| Formula | Symmetry | System | experimental value | Method | Remark | Result |
|---|---|---|---|---|---|---|
| TlI (thallium(I) iodide) | Cmcm | - | band gap 2.87 eV (single crystal, 2 K, polarised reflectance) | DFT (PBEsol) | - | calculated band-gap energy 1.83 eV |
| matlockite (PbFCl) | - | - | optical gap 4.59 eV (single crystal, transmission edge) | DFT (PBE) | - | calculated band-gap energy 3.41 eV |
| NaNCO | R3m | -1% isotropic strain within the (11-20) plane | - | r2SCAN meta-GGA | - | calculated band-gap energy 4.99 eV |
| cubic BAs | F-43m | -1.2% biaxial strain in the (111) plane | unstrained BAs (F-43m): volume 13.63 Å³/atom (diffraction) | DFT (PBEsol) | - | mean atomic volume 13.3 A^3/atom |
| ZrSc2B6 | R-3m | - | - | PET-OMAD-S (machine-learned potential) | - | polycrystalline shear wave velocity 6.459 km/s; Debye temperature derived from elastic moduli 981.6 K |
| rocksalt barium telluride | - | - | formation enthalpy -266 kJ/mol (NaCl type (B1), 298 K) | r2SCAN meta-GGA | - | formation energy from the elements -2.12 eV/atom |
| Be<sub>2</sub>MgN<sub>2</sub> | P-3m1 | - | - | DFT (PBEsol) | without LO-TO splitting | highest-frequency Γ mode without LO–TO splitting 787 1/cm |
| SiSn | P-6m2 | - | - | DFT (PBEsol) | without LO-TO splitting | highest-frequency Γ mode without LO–TO splitting 437 1/cm |
| Ni3O2 | R-3m | - | - | DFT (PBEsol) | - | mean atomic volume 10.8 A^3/atom |
| cubic sodium sulphide | - | +3% isotropic strain within the (110) plane | - | PBEsol on HSE06 bands+SOC | - | isotropic average of the electron mobility at T = 300 K 74.66 cm²/Vs; average electron mobility μ<sub>e</sub> parallel to the strain plane at 300 K 74.46 cm²/Vs; cross-plane electron mobility (normal to the strained plane, 300 K) 75.06 cm²/Vs |
| TiTaW2 | P4mm | - | - | r2SCAN meta-GGA | - | DOS within ~0.2 eV of E<sub>F</sub> 1.105 states/eV per atom; mean carrier speed at the Fermi energy 4.269 10⁵ m/s |
| B1 yttrium monoselenide | - | - | - | DFT (PBE) | - | DOS within ~0.4 eV of E<sub>F</sub> 0.461 states/eV per atom |
| rutile germania | P4<sub>2</sub>/mnm | +3% isotropic strain within the (001) plane | unstrained GeO2 (P42/mnm): volume 9.20 Å³/atom (diffraction) | rigid-ion Morse (force field) | - | mean atomic volume 9.8 A^3/atom |
| elpasolite InNaK<sub>2</sub>F<sub>6</sub> | - | - | - | DFT (PBEsol) | - | shear modulus (VRH average) 22.73 GPa; E<sub>VRH</sub> 57.92 GPa; elastic stiffness c11 89.40 GPa; elastic stiffness c12 19.36 GPa; elastic stiffness c44 16.90 GPa |
| RhAg<sub>3</sub> | Pm-3m | - | - | SCAN | - | formation energy from the elements 0.24 eV/atom |
| KSe<sub>3</sub>Br | R3m | - | - | DFT (PBE) | - | frequency of the lowest Γ-point optical mode (negative values denote imaginary frequencies) -31.93 1/cm |